Computed values

crystal	space group	method	volume [Å³ per atom]	expt.
Al2 Mg6 Sr1	P4/mmm	r²SCAN	24.2	-
Ge5 S1 Se4 Sn1 Te1	Cm	GGA-PBEsol	23.0	-
cubic perovskite CaSnO3	Pm-3m	WC	13.0	volume 10.97 Å³/atom (diffraction)
B3 Ru2	P6$_{3}$/mmc	PET-OMat-S (machine-learned potential)	9.5	volume 9.36 Å³/atom (diffraction)